{"formula": "Na2SCl4IBr", "sg": "I4", "xc": "HSE06", "calculated bandgap energy [eV]": 2.78}
{"formula": "Cu3Sn", "sg": "P63/mmc", "case": "+2% biaxial strain in the (0001) plane", "xc": "OFR2", "remark": "doubtful", "energy difference ΔE with respect to the unstrained lattice [meV/atom]": 5.591}
{"formula": "TaCu2In", "sg": "Fm-3m", "case": "+2% biaxial strain in the (110) plane", "xc": "r2SCAN", "remark": "without LO-TO splitting", "highest Γ-point phonon frequency [cm⁻¹]": 188}
{"formula": "orthorhombic Al₅N₄P", "sg": "Imm2", "xc": "r2SCAN", "lowest optical phonon frequency at Γ (imaginary shown as negative) [cm⁻¹]": 159.0}
{"formula": "alpha-GeTe", "case": "+1% strain applied along the [11̄00] axis", "xc": "WC", "atomic volume [Å^3/atom]": 26.3, "measured": "unstrained GeTe (Fm-3m): volume = 27.27 Å³/atom (diffraction)"}
{"formula": "monoclinic YScAg₄ intermetallic", "sg": "C2/m", "case": "+0.5% (010) biaxial strain", "xc": "HSE06", "atomic volume [Å^3/atom]": 20.3}
{"formula": "rhombohedral Ti₂N (titanium nitride)", "sg": "R3̄m", "xc": "HSE06", "atomic volume [Å^3/atom]": 12.3, "measured": "Ti2N (I41/amd): volume = 12.58 Å³/atom (diffraction)"}
{"formula": "rhombohedral In₄AlP₂As₃", "sg": "R3m", "xc": "PBEsol", "remark": "doubtful: the gap is so narrow that the bands may be inverted", "harmonic average of the effective mass of holes over crystal directions [m_0]": 0.066}
{"formula": "LiN3", "sg": "C2/m", "xc": "LDA", "atomic volume [Å^3/atom]": 9.8}
{"formula": "tetragonal Si₅GeSn₄", "sg": "I4̄m2", "case": "under 4 GPa", "xc": "HSE06", "calculated minimum direct band gap [eV]": 0.755}
{"formula": "orthorhombic Na₃Sr₃Zn₃BiAs₂", "sg": "Imm2", "xc": "r2SCAN+D4", "energy of mixing ΔE_mix (reference states: NaSrZnBi and NaSrZnAs, both in space group F4̄3m) [meV/atom]": -7.067}
{"formula": "tetragonal AgLi₂AsS₄", "sg": "I4̄2m", "xc": "PET-OMAD-S (machine-learned potential)", "lowest optical phonon frequency at Γ (imaginary shown as negative) [cm⁻¹]": 58.02, "directionally averaged lattice thermal conductivity κL at 300 K [W m⁻¹ K⁻¹]": 1.942, "lattice thermal conductivity perpendicular to the c axis at 300 K [W m⁻¹ K⁻¹]": 2.118, "c-axis component of the lattice thermal conductivity tensor at 300 K [W m⁻¹ K⁻¹]": 1.589, "mean κ_lat of the monoisotopic crystal at T = 300 K [W m⁻¹ K⁻¹]": 1.950}
{"formula": "RbLiCdS2", "sg": "I-4m2", "xc": "PET-OMat-S (machine-learned potential)", "bulk modulus B0 [GPa]": 25}
{"formula": "tetragonal NaZnAsO₄", "sg": "I4̄", "xc": "PBEsol", "static εr": 6.2}
{"formula": "cubic AlVO₄ (aluminum vanadium oxide)", "sg": "F4̄3m", "xc": "PBE0-1/3", "lowest optical phonon frequency at Γ (imaginary shown as negative) [cm⁻¹]": 34.03}
{"formula": "rhombohedral Be₂Zn₃S₅ (beryllium zinc sulfide)", "sg": "R3m", "xc": "HSE06", "calculated bandgap energy [eV]": 3.90}
{"formula": "MgZn3Si4O12", "sg": "C2", "xc": "r2SCAN", "atomic volume [Å^3/atom]": 13.9}
{"formula": "orthorhombic GeSi₄C", "sg": "Imm2", "case": "in the SnSi₄C lattice", "xc": "PET-OMat-S (machine-learned potential)", "remark": "without LO-TO splitting", "highest Γ-point phonon frequency [cm⁻¹]": 527}
{"formula": "tetragonal Li₂BaGeO₄", "sg": "I4̄2m", "xc": "r2SCAN", "static εr": 10.2}
{"formula": "monoclinic Cd₄Hg₂Se₄TeS", "sg": "Cm", "xc": "Stillinger-Weber (force field)", "remark": "without LO-TO splitting", "highest Γ-point phonon frequency [cm⁻¹]": 342}
{"formula": "TiNbRh4Al2", "sg": "Pmm2", "case": "on the lattice of TiNbCo4Al2", "xc": "r2SCAN", "avg. NN distance rNN [Å]": 2.491, "mean distance between the rhodium site and the 12 closest atoms [Å]": 2.619}
{"formula": "monoclinic Ba₃Sr₃O₂Se₄", "sg": "C2", "xc": "MACE-MPA-0+D3(BJ) (machine-learned potential)", "formation energy per atom [eV atom⁻¹]": -2.20}
{"formula": "monoclinic Mg₄Zn₂S₄TeSe", "sg": "Cm", "case": "+3% shear, axes [001] and [010]", "xc": "PET-OMat-S (machine-learned potential)", "energy difference ΔE with respect to the unstrained lattice [meV/atom]": 1.165, "shear stress component [GPa]": 0.514}
{"formula": "monoclinic Ag₃Sb₁₁ (silver antimonide)", "sg": "Cm", "xc": "HSE06", "average distance from the Sb site to its first coordination shell [Å]": 2.826}
{"formula": "CdSc2O4", "sg": "Fd-3m", "xc": "MACE-MPA-0+D3(BJ) (machine-learned potential)", "bulk modulus B0 [GPa]": 144}
{"formula": "tetragonal RbK₂ReO₄ (rubidium potassium rhenium oxide)", "sg": "I4̄", "case": "under 10 GPa", "xc": "r2SCAN", "cell length a [Å]": 6.136, "unit-cell parameter c [Å]": 6.724, "theoretical density [g/cm^3]": 5.429, "avg. NN distance rNN [Å]": 2.109, "shortest bond length from K to its first coordination sphere [Å]": 2.559, "distance from potassium to the furthest atom in its first coordination sphere [Å]": 2.576}
{"formula": "hexagonal LaZnSi (lanthanum zinc silicide)", "sg": "P6₃/mmc", "xc": "HSE06", "lowest optical phonon frequency at Γ (imaginary shown as negative) [cm⁻¹]": 106.3}
{"formula": "tetragonal LaRuIrP₂ (lanthanum ruthenium iridium phosphide)", "sg": "I4̄m2", "xc": "PET-OMAD-S (machine-learned potential)", "modulus of rigidity (Hill average) [GPa]": 45.75, "Hill-averaged Young's modulus [GPa]": 119.1, "elastic constant C11 [GPa]": 286.0, "elastic constant C12 [GPa]": 118.2, "elastic constant C13 [GPa]": 64.59, "elastic constant C33 [GPa]": 74.55}
{"formula": "cubic ScIn₃N₄ (scandium indium nitride)", "sg": "P4̄3m", "xc": "AM05", "Γ-point frequency of the computational cell's topmost phonon branch [cm⁻¹]": 604.7, "energy of mixing ΔE_mix (reference states: InN and ScN, both in space group F4̄3m) [meV/atom]": 4.859}
{"formula": "trigonal TaV₂N₃ (tantalum vanadium nitride)", "sg": "P31m", "xc": "r2SCAN", "DOS within ~0.4 eV of EF [states/eV per atom]": 0.488}
{"formula": "trigonal CaVZnF₆ (calcium vanadium zinc fluoride)", "sg": "P312", "xc": "MACE-MPA-0+D3(BJ) (machine-learned potential)", "elastic constant C44 [GPa]": 47.39, "VRH Poisson's ratio": 0.329, "vL (polycrystal) [km s⁻¹]": 5.775, "transverse acoustic velocity vT in polycrystalline form [km s⁻¹]": 2.918, "Debye temperature from elastic constants [K]": 408.3}
{"formula": "rhombohedral PtCu₃ intermetallic", "sg": "R3̄m", "xc": "r2SCAN", "formation energy per atom [eV atom⁻¹]": -0.07, "measured": "PtCu3 (Pm-3m): formation enthalpy = -43.19 kJ/mol (powder, direct synthesis calorimetry)"}